{"formula": "CdHg2S2Se", "sg": "R3m", "case": "-1.5% biaxial strain in the (0001) plane", "xc": "r²SCAN+D4", "volume [Å3/atom]": 26}
{"formula": "S", "sg": "P2_1/c, #14", "case": "(010) biaxial strain, ε = +2%", "xc": "r²SCAN+D3(BJ)", "volume [Å3/atom]": 25, "experimental value": "unstrained S (P21/c): volume = 24.30 Å³/atom (diffraction)"}
{"formula": "Ag1 Co3 Ir1", "sg": "R3m, #160", "xc": "vdW-DF-cx", "remark": "doubtful: it includes the strain energy of another functional's geometry", "ΔEf [eV per atom]": 0.2}
{"formula": "Mo1 S1 Te1", "sg": "P6_3mc, #186", "xc": "optB88-vdW", "ΔEf [eV per atom]": -0.6}
{"formula": "Cd1 N2 Ti1", "sg": "P3m1, #156", "xc": "GGA-PBEsol", "hole effective mass (harmonic mean over directions) [m_0]": 0.368}
{"formula": "ordered WSTe0.75Se0.25", "sg": "Cm, #8", "case": "uniaxially strained by -2.4% along [010]", "xc": "r²SCAN+D3(BJ)", "maximum first-shell bond length around tungsten [Å]": 2.702, "average transverse strain [%]": 0.429}
{"formula": "Pu1 Se2", "sg": "P4/nmm, #129", "case": "(001) biaxial strain, ε = +1%", "xc": "GGA-PBEsol", "lattice parameter a [Å]": 4.080, "unit-cell edge length c [Å]": 8.012, "D_calc [g/cm³]": 10.01, "mean nearest-neighbour (NN) spacing [Å]": 2.912, "minimum first-shell coordination distance d_min of Se [Å]": 2.885, "maximum first-shell bond length around selenium [Å]": 3.009}
{"formula": "Y3GaO6", "sg": "Cmc21", "case": "at 5 GPa", "xc": "DD-RSH-CAM", "calculated smallest direct gap [eV]": 6.975, "median of the energy distribution of optical transitions [eV]": 12.57, "experimental value": "Y3GaO6 (Cmc21) at ambient pressure: band gap = 5.49 eV (powder, UV-visible absorption)"}